In the lab, CaTiO3 (Pnma) shows a formation enthalpy of -1660.6 kJ/mol (298 K). MACE-MPA-0 (machine-learned potential) predicts that cubic perovskite calcium titanium trioxide has an enthalpy of formation of -3.23 eV atom⁻¹.

Experiment gives unstrained Ca (Fm-3m) a band gap of 0 eV (a metal, no gap). GGA-PBE gives fcc calcium metal (Fm-3m) (uniaxially strained by -2% along [001]) a computed bandgap of 0.00 eV.

GGA-PBEsol gives CaSrSn2O6 (P4/mmm) a computed minimum direct band gap of 2.425 eV.

GGA-PBEsol gives Ba2SnTiO6 (Fm-3m) a total (electronic + ionic) dielectric constant of 30.3.

When CuSbSe2 (Pnma) is measured, the band gap is 1.09 eV (approximate value). PW91 gives chalcostibite-type copper antimony diselenide a computed bandgap of 0.42 eV.

GGA-PBEsol gives TiPtSi2 (Pmmm) (-3.6% axial strain along [010] at fixed cross-section) (remark: doubtful) a ΔE vs. the undeformed cell of 14.37 meV/atom.

r2SCAN+rVV10 gives B2NP (P-6m2) (P = 3 GPa) a volumetric strain of -7.768 %.

BLYP gives hafnium(IV) silicate (F-43m) a computed minimum direct band gap of 4.765 eV.

GGA-PBE gives TaNbP2 (Imm2) (ε_biax = +2% in the (001) plane) a cell parameter a of 3.398 Å, a lattice constant b of 3.413 Å, a lattice parameter c of 11.22 Å, a mass density of 8.569 g/cm^3, a nearest-neighbor distance averaged over all atoms of 2.546 Å and a smallest first-neighbour distance of tantalum of 2.546 Å.

r²SCAN gives SmLaRh2Pt2 (Imm2) a net magnetization of 0.94 μ_B/atom.

MACE-MPA-0+D3(BJ) (machine-learned potential) gives Ba2ScNbO6 (Pmm2) an enthalpy of formation of -3.25 eV atom⁻¹.

WC gives GaAlO3 (R3m) (ε_biax = +0.8% in the (11-20) plane) a hole conductivity effective mass (directional harmonic mean) of 0.758 m₀.

rev-vdW-DF2 gives NbMoSe2Te2 (P-6m2) ((0001) plane strained biaxially by +2%, remaining dimensions unchanged) a mean density of states in a window of roughly ±0.2 eV centred on E_F of 0.581 states/eV per atom and an average in-plane normal stress (+ tensile, − compressive) of 3.180 GPa.

GGA-PBEsol predicts that PdNi (R-3m) (ε_biax = +0.75% in the (0001) plane) has a net magnetization of 0.50 μ_B/atom.

GGA-PBEsol gives GdNi2 (Fd-3m) a volume per atom of 14.8 Å3/atom.

MACE-MPA-0 (machine-learned potential) predicts that IrAgCuAl9 (P4mm) (+2.25% biaxial strain in the (001) plane) has a ΔE vs. the undeformed cell of 6.341 meV/atom and an average in-plane normal stress (+ tensile, − compressive) of 2.829 GPa.

LAK predicts that CdHg2Se3 (P3m1) has a computed bandgap of 0.00 eV.

GGA-PBEsol predicts that MgZnO2 (R-3m) has a hole conductivity effective mass (directional harmonic mean) of 1.076 m₀.

r²SCAN predicts that φ-AgIn2 (I4/mcm) has a mass density of 8.307 g/cm^3 and a nearest-neighbor distance averaged over all atoms of 2.933 Å.

rev-vdW-DF2 predicts that Zr2S3Se (P3m1) has a mass density of 4.203 g/cm^3, a nearest-neighbor distance averaged over all atoms of 2.587 Å, a cell parameter a of 3.688 Å, a lattice parameter c of 12.00 Å and a mean distance between the zirconium site and the 6 closest atoms of 2.599 Å.

PET-MAD-S 1.6 (machine-learned potential) gives LiCaAlP2 (Pmmm) (ε_biax = -1.5% in the (001) plane) a ΔE vs. the undeformed cell of 1.981 meV/atom and an average in-plane normal stress (+ tensile, − compressive) of -0.890 GPa.

SevenNet-0 (machine-learned potential) predicts that InSc3O6 (Pm) has a shear modulus (VRH average) of 45.01 GPa, a VRH-averaged elastic modulus E of 122.8 GPa, a Hill-averaged Poisson ratio of 0.364, a v_L (polycrystal) of 6.885 km/s, a polycrystalline transverse sound velocity of 3.180 km/s and an elastic Debye temperature θ_D of 454.8 K.

HSE gives AlBP2 (P-6m2) a computed bandgap of 0.65 eV.

PBE+D3(BJ)+SOC predicts that InAlAsP (Pmm2) (ε_biax = -3% in the (001) plane) has a computed bandgap of 0.90 eV.